Calculated properties

DFT-PBEsol gives Ti3VCo4 (space group P4/mmm) a V/N of 12.4 Å3/atom.
PET-OMAD-S (machine-learned potential) gives Ba2CaSn2O7 (space group I4/mmm) (at 10 GPa) a V/N of 13.8 Å3/atom.
r²SCAN+D3(BJ) predicts that Na2H11PO8 (space group #31) (+1.5% uniaxial strain along [100]) has a V/N of 9.3 Å3/atom. Experimentally, unstrained Na2H11PO8 (Pmn21) has a volume of 9.40 Å³/atom (diffraction).
r²SCAN+rVV10 predicts that CO2 (space group Fm-3m) has a V/N of 7.3 Å3/atom. Experimentally, CO2 (Pa-3) has a volume of 14.82 Å³/atom (150 K, diffraction).